Simulation summary

tetragonal PbCuSe2 (P4/mmm) by r²SCAN -> near-Fermi-level density of states (DOS, window half-width ≈ 0.2 eV) 0.580 states/eV per atom, ⟨v_F⟩ 5.227 10⁵ m/s
trigonal ZrWN2 (P3m1), lattice parameters set to TiWN2 values by PBE -> near-Fermi-level density of states (DOS, window half-width ≈ 0.2 eV) 0.290 states/eV per atom
Li2AgTaO4 (P-6m2) by PBEsol -> near-Fermi-level density of states (DOS, window half-width ≈ 0.2 eV) 0.187 states/eV per atom
tetragonal IrNiCu4Ga4 (P4mm) by PBE -> near-Fermi-level density of states (DOS, window half-width ≈ 0.2 eV) 0.421 states/eV per atom
monoclinic TiMo3N4 (P2/m), (100) biaxial strain, ε = -2.4% by r²SCAN+rVV10 -> near-Fermi-level density of states (DOS, window half-width ≈ 0.2 eV) 0.426 states/eV per atom
CsCl-type AlIr, lattice parameters set to AlCu values by LAK (remark: doubtful) -> near-Fermi-level density of states (DOS, window half-width ≈ 0.2 eV) 0.206 states/eV per atom
fcc platinum by TPSS -> near-Fermi-level density of states (DOS, window half-width ≈ 0.2 eV) 1.833 states/eV per atom, ⟨v_F⟩ 4.180 10⁵ m/s, G_VRH 63.17 GPa, polycrystalline Young's modulus (Hill) 175.9 GPa, C11 335.9 GPa, C12 241.4 GPa [experiment: shear modulus 64 GPa (fcc), Young's modulus 170 GPa (fcc), C11 348.7 GPa (single crystal, 300 K, inelastic X-ray scattering), C12 251 GPa (cubic, single crystal, 298 K)]
cubic Ru3Si (Fm-3m) by PBEsol -> near-Fermi-level density of states (DOS, window half-width ≈ 0.2 eV) 1.337 states/eV per atom, ⟨v_F⟩ 2.366 10⁵ m/s, degree of spin polarisation around E_F 7.99 %, largest local magnetic moment (spin contribution) 0.951 μ_B
orthorhombic NbMo3C2N2 (Pmm2) by r²SCAN -> near-Fermi-level density of states (DOS, window half-width ≈ 0.2 eV) 0.199 states/eV per atom
TiSnSe4, sheet by PBEsol -> near-Fermi-level density of states (DOS, window half-width ≈ 0.2 eV) 0.221 states/eV per atom
Ca3Ga (Fm-3m), at 4 GPa by r²SCAN -> near-Fermi-level density of states (DOS, window half-width ≈ 0.2 eV) 0.700 states/eV per atom, ⟨v_F⟩ 3.570 10⁵ m/s
rhombohedral TaVMoC2 (R3m), under uniaxial strain of +3% in the [1-100] direction by r²SCAN -> near-Fermi-level density of states (DOS, window half-width ≈ 0.2 eV) 0.626 states/eV per atom, energy relative to the unstrained structure 10.70 meV/atom, uniaxial stress (tension positive) 10.13 GPa
monoclinic Pt2PdNiSi4 (Pm) by LDA -> near-Fermi-level density of states (DOS, window half-width ≈ 0.2 eV) 0.259 states/eV per atom
hexagonal TaGaP (P-62m), under uniaxial strain of +1.5% in the [0001] direction by r²SCAN -> near-Fermi-level density of states (DOS, window half-width ≈ 0.2 eV) 0.446 states/eV per atom
orthorhombic Ti2NbMo3 (Cmmm), +2.4% (001) biaxial strain, out-of-plane dimension fixed by PBE -> near-Fermi-level density of states (DOS, window half-width ≈ 0.2 eV) 1.089 states/eV per atom
orthorhombic In3NSb2 (Immm) by r²SCAN+rVV10 -> near-Fermi-level density of states (DOS, window half-width ≈ 0.2 eV) 0.325 states/eV per atom